Calculated properties

## La2Ni2In in P4/mbm
r²SCAN results
formation energy: -0.44 eV/atom

## Ga2Al3SeI9 in P1, No. 1
HSE06 results
theoretical band gap: 4.03 eV

## 2H-TaTe2 in P6_3/mmc, No. 194
r²SCAN+rVV10 results
volume: 27.6 Å³/atom
observed: TaTe2 (C2/m): volume 26.32 Å³/atom (diffraction)

## tetradymite-type Sb2Te2Se in R-3m, No. 166
r²SCAN+rVV10 results
lattice thermal conductivity along a at 300 K by the Boltzmann equation in r2SCAN: 2.54 W/(m K)
lattice thermal conductivity along b at 300 K by the Boltzmann equation in r2SCAN: 2.54 W/(m K)
lattice thermal conductivity along c at 300 K by the Boltzmann equation in r2SCAN: 0.68 W/(m K)
free path beyond which half of the heat is carried at 300 K by the Boltzmann equation in r2SCAN: 21.2 nm
mean lattice thermal conductivity with one isotope of each element at 300 K by the Boltzmann equation in r2SCAN: 1.93 W/(m K)
share of the heat-carrying phonons' scattering that is by four-phonon collisions at 300 K by the Boltzmann equation in r2SCAN: 9.5 %

## KGeB3 in R-3m, No. 166
r²SCAN results
bulk modulus: 91 GPa

## Nb6SiSb in Pm-3, No. 200
r²SCAN results
formation energy: -0.36 eV/atom

## RuRh3Be16Al4 in R3m, No. 160
r²SCAN results
resistivity at 300 K: 20.2 μΩ cm

## Na2MgNb4O8 in R-3m, gap: G0W0
the Bethe-Salpeter equation (on r²SCAN's bands, from G0W0's gap) results
theoretical photon energy of the first bright exciton (counted from G0W0's gap): 2.33 eV

## Ca8Cr3RhV4O24 in P-1
HSE06, on the structure from r²SCAN+U, of the electrons alone, at long wavelengths results
refractive index: 2.543
birefringence: 0.021

## RhSiSe in P21/c
r²SCAN+rVV10 results
density: 6.83 g/cm³
energy above competing phases: 12 meV/atom
cohesive energy: 5.12 eV/atom

## zircon-type CaCrO4
r²SCAN+U results
electronic permittivity: 3.41
lowest optical vibration: 59 cm⁻¹
highest vibration at Γ, with the longitudinal shift: 1025 cm⁻¹
polar coupling factor 1/ε∞ − 1/ε0: 0.168

## LuCo2Al3 in P6/mmm, No. 191
r²SCAN results
density: 6.79 g/cm³
energy above competing phases: 100 meV/atom
cohesive energy: 4.52 eV/atom
states at Fermi level: 0.52 per eV per atom